Calculated properties

Ge1 Mg1 O4 Zn1 [Imma, no. 74] | r²SCAN | mean clamped-ion dielectric constant 3.641 | zero-frequency electronic refractive index (directional average) 1.908
Ag6As2O6SeS [R3] | LDA (remark: doubtful) | mean clamped-ion dielectric constant 8.302 | zero-frequency electronic refractive index (directional average) 2.881
HfTiSn2C4 [P3m1], -3% biaxial strain in the (11-20) plane | GGA-PBEsol (remark: doubtful) | mean clamped-ion dielectric constant 12.33 | zero-frequency electronic refractive index (directional average) 3.511
O6 Rb2 Sn1 Te1 [R3, no. 146], fixed K$_{2}$SnTeO$_{6}$ cell | r²SCAN+D3(BJ) | mean clamped-ion dielectric constant 3.137 | zero-frequency electronic refractive index (directional average) 1.771 | optical birefringence (extraordinary minus ordinary) -0.126
CsRbMg2Sb2 [P4mm] | GGA-PBEsol (remark: doubtful) | mean clamped-ion dielectric constant 7.821 | zero-frequency electronic refractive index (directional average) 2.797
Na2SnF6 [P-31m] | AM05 | mean clamped-ion dielectric constant 2.007 | zero-frequency electronic refractive index (directional average) 1.417 | optical birefringence (extraordinary minus ordinary) 0.004
Cd1 O4 Sc2 [Fd$\bar{3}$m, no. 227] | GGA-PBEsol | mean clamped-ion dielectric constant 4.630 | zero-frequency electronic refractive index (directional average) 2.152 | optical birefringence (extraordinary minus ordinary) 0.000
K1 Te1 [Pbam, no. 55] | GGA-PBEsol (remark: doubtful) | mean clamped-ion dielectric constant 8.240 | zero-frequency electronic refractive index (directional average) 2.870
K1 Li2 S4 Sb1 [I$\bar{4}$2m, no. 121] | r²SCAN+D3(BJ) | mean clamped-ion dielectric constant 4.217 | zero-frequency electronic refractive index (directional average) 2.054 | optical birefringence (extraordinary minus ordinary) -0.010
TiSiC2 [P63mc] | GGA-PBEsol (remark: doubtful) | mean clamped-ion dielectric constant 15.13 | mean κ$_{lat}$ (T = 300 K) 74.87 W m⁻¹ K⁻¹ | lattice thermal conductivity κ$_{⊥}$ (normal to c) at 300 K 89.89 W m⁻¹ K⁻¹ | κ$_{ph}$ ∥ c at 300 K 44.83 W m⁻¹ K⁻¹ | isotropic average of the lattice thermal conductivity tensor at 300 K in the absence of isotopic disorder 79.90 W m⁻¹ K⁻¹ | zero-frequency electronic refractive index (directional average) 3.889
Ga2SiTe [I-42d], -1% uniaxial strain along [001] | r²SCAN (remark: doubtful) | mean clamped-ion dielectric constant 12.27 | zero-frequency electronic refractive index (directional average) 3.503
Ca1 In2 O4 [P2$_{1}$/m, no. 11] | r²SCAN+D4 | mean clamped-ion dielectric constant 3.791 | zero-frequency electronic refractive index (directional average) 1.947
Ag1 In1 Te2 [I$\bar{4}$2m, no. 121] | GAM (remark: doubtful) | mean clamped-ion dielectric constant 7.524 | zero-frequency electronic refractive index (directional average) 2.743; vs lab value: Ag1 In1 Te2 (I-42d): electronic permittivity 6.48 (300 K, E perpendicular to [111]); Ag1 In1 Te2 (chalcopyrite, I-42d): refractive index 3.4
Au1 O8 Rb1 Se2 [P$\bar{1}$, no. 2] | r²SCAN+D3(BJ)-ATM | mean clamped-ion dielectric constant 3.216 | zero-frequency electronic refractive index (directional average) 1.793
Ag1 As1 Au1 Cs4 P1 [Cm, no. 8] | GGA-PBEsol (remark: doubtful) | mean clamped-ion dielectric constant 7.484 | zero-frequency electronic refractive index (directional average) 2.736
K2BaMo2O8 [R-3m] | r²SCAN+D3(BJ)-ATM | mean clamped-ion dielectric constant 2.940 | zero-frequency electronic refractive index (directional average) 1.715 | optical birefringence (extraordinary minus ordinary) -0.053
Br2 Cl2 Ge1 Na2 [Cmmm, no. 65] | HLE16 (remark: doubtful) | mean clamped-ion dielectric constant 2.954 | zero-frequency electronic refractive index (directional average) 1.719
ZnTe [Pnma] | GGA-PBEsol (remark: doubtful: the cell may not be fully relaxed) | mean clamped-ion dielectric constant 7.617 | mean κ$_{lat}$ (T = 300 K) 2.656 W m⁻¹ K⁻¹ | isotropic average of the lattice thermal conductivity tensor at 300 K in the absence of isotopic disorder 2.688 W m⁻¹ K⁻¹; vs lab value: ZnTe (F-43m): electronic permittivity 7.28; ZnTe (cubic, F-43m): thermal conductivity 0.18 W/(cm K), or 18 W/(m K) (300 K)
SrPb2SnTe4 [P4/mmm] | GGA-PBEsol (remark: doubtful) | mean clamped-ion dielectric constant 24.17 | zero-frequency electronic refractive index (directional average) 4.916
Ba2 F1 La1 O3 [P4/nmm, no. 129] | r²SCAN+D3(BJ)-ATM | mean clamped-ion dielectric constant 3.502 | zero-frequency electronic refractive index (directional average) 1.871 | optical birefringence (extraordinary minus ordinary) -0.029
TiHf2O6 [P-31m] | LDA | mean clamped-ion dielectric constant 6.314 | zero-frequency electronic refractive index (directional average) 2.513 | optical birefringence (extraordinary minus ordinary) -0.092
CsK3Au2P2 [Pm] | r²SCAN (remark: doubtful) | mean clamped-ion dielectric constant 6.110 | zero-frequency electronic refractive index (directional average) 2.472
Ag3 Cu1 S2 [R$\bar{3}$m, no. 166] | GGA-PBEsol | mean clamped-ion dielectric constant 6.720 | zero-frequency electronic refractive index (directional average) 2.592
ordered AlAs$_{0.5}$Sb$_{0.5}$ [P$\bar{4}$m2, no. 115] | GGA-PBEsol (remark: doubtful) | mean clamped-ion dielectric constant 11.24 | zero-frequency electronic refractive index (directional average) 3.353